Calculated properties

Compound  Symmetry  System  Method  Remark  Result  lab value
ordered W<sub>0.8</sub>Mo<sub>0.2</sub>C  P-6m2  -  HSE06 hybrid DFT  -  density of states within about 0.4 eV of the Fermi level 0.116 states/eV per atom  -
CaCuRuSrZn<sub>6</sub>  Cm  -  GGA-PBEsol  -  density of states within about 0.4 eV of the Fermi level 0.472 states/eV per atom  -
As<sub>2</sub>BiIn<sub>4</sub>N  Cm  -  r2SCAN meta-GGA  -  density of states within about 0.4 eV of the Fermi level 0.162 states/eV per atom  -
HfScTe<sub>4</sub>  P2/m  Ti on the Hf site (TiHf), 1 in 4  optB88-vdW  -  density of states within about 0.4 eV of the Fermi level 0.400 states/eV per atom  -
LaPdGa  P-6m2  Pt substituting for Pd, 16.7% Pt  HSE06 hybrid DFT  -  density of states within about 0.4 eV of the Fermi level 0.599 states/eV per atom  -
AlFe<sub>2</sub>GaIr<sub>4</sub>  P4/mmm  -  r2SCAN meta-GGA  -  density of states within about 0.4 eV of the Fermi level 0.606 states/eV per atom; spin polarisation near the Fermi level -57.69 %; largest spin moment on one atom 3.432 μB  -
MnMoP2  P63/mmc  -  HSE12s  -  density of states within about 0.4 eV of the Fermi level 0.336 states/eV per atom; spin polarisation near the Fermi level -49.68 %; largest spin moment on one atom 3.229 μB  -
Hf<sub>2</sub>Pt<sub>9</sub>Ti  P4/mmm  neutral Ti-on-Hf antisite defect (TiHf), 24-atom cell  r2SCAN meta-GGA  -  density of states within about 0.4 eV of the Fermi level 0.466 states/eV per atom  -
MoSi  P4/nmm  neutral B in an interstitial position (B<sub>i</sub>), 32-atom cell  DFT-LDA  -  density of states within about 0.4 eV of the Fermi level 0.379 states/eV per atom  -
Al<sub>2</sub>Zr<sub>3</sub>  P4<sub>2</sub>/mnm  -  rMS-RPBEl  -  density of states within about 0.4 eV of the Fermi level 0.997 states/eV per atom  -
CuGa<sub>2</sub>Te<sub>4</sub>  P-42m  -  HISS  -  density of states within about 0.4 eV of the Fermi level 0.368 states/eV per atom  -
Ag<sub>3</sub>Cu<sub>4</sub>  I4/mmm  -  GGA-PBEsol  -  density of states within about 0.4 eV of the Fermi level 0.288 states/eV per atom  -
A15 PdV<sub>3</sub>  -  Mn on the vanadium site (Mn<sub>V</sub>), 1 in 24  r2SCAN meta-GGA  doubtful  density of states within about 0.4 eV of the Fermi level 1.036 states/eV per atom; spin polarisation near the Fermi level -2.69 %; net spin moment of the cell 0.275 μB; largest spin moment on one atom 3.259 μB  -
CaPt<sub>2</sub>Y  Fm-3m  Au on the Pt site (AuPt), 1 in 16  MGGAC  -  density of states within about 0.4 eV of the Fermi level 0.445 states/eV per atom  -
AgNi<sub>2</sub>Te<sub>3</sub>  P-3m1  I on the Te site (ITe), 1 in 18  GGA-PBEsol  -  density of states within about 0.4 eV of the Fermi level 0.352 states/eV per atom  -
IrNiTaZn  I-4m2  Pt on the Ir site (PtIr), 1 in 8  DFT-LDA  -  density of states within about 0.4 eV of the Fermi level 0.629 states/eV per atom  -
Ga<sub>3</sub>Zn<sub>7</sub>  P-1  -  HSE06 hybrid DFT  -  density of states within about 0.4 eV of the Fermi level 0.215 states/eV per atom  -
Hf<sub>2</sub>Se<sub>6</sub>Ta  R-3  -  HSE06+D3(BJ)  -  density of states within about 0.4 eV of the Fermi level 0.318 states/eV per atom  -
1T-Se<sub>2</sub>Ti  -  Mo on the Ti site (MoTi), 1 in 9  HSE06 hybrid DFT  -  density of states within about 0.4 eV of the Fermi level 0.151 states/eV per atom; spin polarisation near the Fermi level 43.41 %; net spin moment of the cell 2.377 μB; largest spin moment on one atom 1.836 μB  -
BaInPt<sub>4</sub>  F-43m  -  DFT-LDA  doubtful  density of states within about 0.4 eV of the Fermi level 0.372 states/eV per atom  -
AsGa<sub>3</sub>InSb<sub>3</sub>  R3m  -  HISS  -  density of states within about 0.4 eV of the Fermi level 0.033 states/eV per atom  -
full-Heusler AlCo<sub>2</sub>Fe  -  -  r2SCAN meta-GGA  -  density of states within about 0.4 eV of the Fermi level 0.378 states/eV per atom; spin polarisation near the Fermi level -2.93 %; largest spin moment on one atom 2.947 μB  CoFe0.5Al0.5 (Pm-3m): ordered moment = 2.68 μB (film, 10 nm, for Fe, 300 K, XMCD sum rules)
Mo2CoNiSi2  R3m  Zn substituting for Si (4-fold site), 1 in 8  HISS  doubtful: the k-mesh, or the interpolation on it, may be too coarse  density of states within about 0.4 eV of the Fermi level 0.665 states/eV per atom  -
Fe<sub>4</sub>Ni<sub>8</sub>Y  C2/m  neutral vacant Fe site (VFe), 26-atom cell  r2SCAN meta-GGA  -  density of states within about 0.4 eV of the Fermi level 0.760 states/eV per atom; spin polarisation near the Fermi level -55.85 %; net spin moment of the cell 30.95 μB; largest spin moment on one atom 3.083 μB  -
LaRu<sub>2</sub>Sb<sub>2</sub>  Cmme  Mn on the Ru site (MnRu) (5-fold site), 1 in 12  GGA-PBEsol  -  density of states within about 0.4 eV of the Fermi level 0.672 states/eV per atom; spin polarisation near the Fermi level -9.42 %; net spin moment of the cell 2.72 μB; largest spin moment on one atom 2.624 μB  -
Ba<sub>2</sub>FeHfO<sub>6</sub>  Fm-3m  -  HSE06 hybrid DFT  doubtful: the run may have ended in a false, metastable or unconverged electronic or spin state  density of states within about 0.4 eV of the Fermi level 0.000 states/eV per atom; largest spin moment on one atom 1.904 μB  -
C<sub>4</sub>HfTa<sub>4</sub>V  R-3m  neutral vacant Ta site (Va<sub>Ta</sub>) (site 1 of 2), 40-atom cell  r2SCAN+D3(BJ)-ATM+SOC  -  density of states within about 0.4 eV of the Fermi level 0.348 states/eV per atom  -
Ag<sub>3</sub>Al<sub>4</sub>CuLa<sub>2</sub>  P-4m2  -  r2SCAN+SOC  -  density of states within about 0.4 eV of the Fermi level 0.587 states/eV per atom  -
YRuZn4  F-43m  neutral Y vacancy, 24-atom cell  r2SCAN meta-GGA  -  density of states within about 0.4 eV of the Fermi level 0.717 states/eV per atom  -
Ca<sub>3</sub>InPt<sub>8</sub>  Cm  Sc on the Ca site (ScCa) (next to 4 Ca and 12 Pt), 1 in 9  GGA-PBEsol  -  density of states within about 0.4 eV of the Fermi level 0.503 states/eV per atom  -
Fe<sub>3</sub>LiO<sub>12</sub>Sr<sub>4</sub>  Im-3m  neutral vacant Fe site (VFe), 40-atom cell  OFR2  -  density of states within about 0.4 eV of the Fermi level 0.437 states/eV per atom; spin polarisation near the Fermi level -28.67 %; net spin moment of the cell 17.26 μB; largest spin moment on one atom 2.417 μB  -
Cu<sub>2</sub>Ir  P-3m1  Ag on the Cu site (AgCu), 1 in 18  GGA-PBEsol  -  density of states within about 0.4 eV of the Fermi level 0.672 states/eV per atom  -